## indium aluminum oxide InAlO3 (space group R3c), (11-20) surface plane, 7.8 Å slab
GGA-PBE results
mean nearest-neighbor separation: 1.912 Å
film thickness (nucleus to nucleus): 7.097 Å
closest atom–atom distance: 1.811 Å

## magnesium cadmium tin oxide MgCdSn2O6 (space group R3)
MACE-MPA-0 (machine-learned potential) results
volume per atom: 12.5 Å³ per atom

## B2 NiAl (110) surface, 6.1 Å slab
GGA-PBEsol results
WF: 4.94 eV
experimental value: work function = 4.8 eV (single crystal, (110) face)

## TaPbSe2 (space group P-6m2), As substituting for Pb, 11.1% As
GGA-PBE results
lattice parameter a: 3.470 Å
cell parameter along the c axis: 9.452 Å
average distance from the dopant site to its 8 nearest neighbors: 3.287 Å
atomic volume change ΔΩ/Ω0: -1.026 %

## Sn2Sb2SeTe4 (space group Cm), (010) surface, 9.1 Å film
GGA-PBEsol results
E_surf: 0.26 J m⁻²

## PbSnSSe (11-20) surface (space group R3m), 12.6 Å slab
HSE results
calculated lowest direct band-gap energy E_dir: 1.841 eV

## Pt-Cu compound PtCu4 (space group R-3m), (10-11) surface plane, 4.5 Å slab
r²SCAN results
WF: 4.71 eV

## wurtzite CdTe (10-10) surface, 11.9 Å slab
HSE03 results
calculated lowest direct band-gap energy E_dir: 1.881 eV
experimental value: CdTe (wurtzite, P63mc): band gap = 1.53 eV (nanostructure, micro-photoluminescence)

## tin selenide SnSe, nanosheet
GGA-PBEsol results
electron affinity: 3.49 eV

## titanium sulfide TiS (space group P-6m2), (11-20) surface plane, 9.6 Å slab
LDA results
WF: 3.87 eV

## α-Al2O3 (0001) surface (space group R-3c), 4.4 Å slab
HSE06@PBE results
calculated lowest direct band-gap energy E_dir: 5.037 eV
experimental value: bulk Al2O3 (α, R-3c): band gap = 8.7 eV (single crystal)

## rock-salt ZrN, Mo_{Zr}, substitution level 1/16
r²SCAN results
substitution energy E_sub: 3.33 eV

## CuPt-ordered In0.5Ga0.5Sb
HSEsol results
calculated energy gap: 0.00 eV
experimental value: In0.5Ga0.5Sb (alloy, F-43m): band gap = 0.43 eV

## GaAl3O6 (space group R-3), (11-20) surface, 7.3 Å film
PBE+D3(BJ) results
electron affinity: 4.30 eV

## orthorhombic PtSi
GGA-PBE results
DOS near EF (about ±0.4 eV): 0.251 states/eV per atom

## bismuth ruthenium oxide BiRuO3 (space group R3c)
MACE-MPA-0 (machine-learned potential) results
GH: 36.33 GPa
E_Hill: 99.26 GPa
elastic modulus C11: 211.5 GPa
elastic modulus C12: 155.1 GPa
elastic modulus C13: 92.66 GPa
elastic modulus C33: 116.0 GPa

## Au (111) surface (space group Fm-3m), 16.5 Å slab
WC results
DOS near EF (about ±0.2 eV): 0.302 states/eV per atom

## Ga3AsSb2 (11-20) surface (space group P3m1), 6.3 Å slab
GGA-PBEsol results
E_surf: 0.59 J m⁻²

## MgSiN2 (space group P3m1), C_{N} (3-fold site), substitution level 1/18
GGA-PBEsol results
substitution energy E_sub: 2.63 eV

## CsRbSnI6 (space group F-43m)
GGA-PBEsol results
volume per atom: 42.3 Å³ per atom

## Pt-Ni compound PtNi2 (space group P2/m), (001) surface plane, 6.3 Å slab
GGA-PBEsol results
net magnetic moment μ: 0.58 μ_B/atom

## Zr4CN3 (space group C2/m)
revTPSS results
DOS near EF (about ±0.4 eV): 0.286 states/eV per atom

## hafnium selenide HfSe (space group P-6m2), (11-20) surface plane, 7.0 Å slab
rSCAN results
remark: doubtful: it includes the strain energy of another functional's geometry
E_surf: 1.52 J m⁻²

## In3P2Sb (100) surface (space group I-4m2), 8.6 Å slab
GGA-PBEsol results
IP: 4.72 eV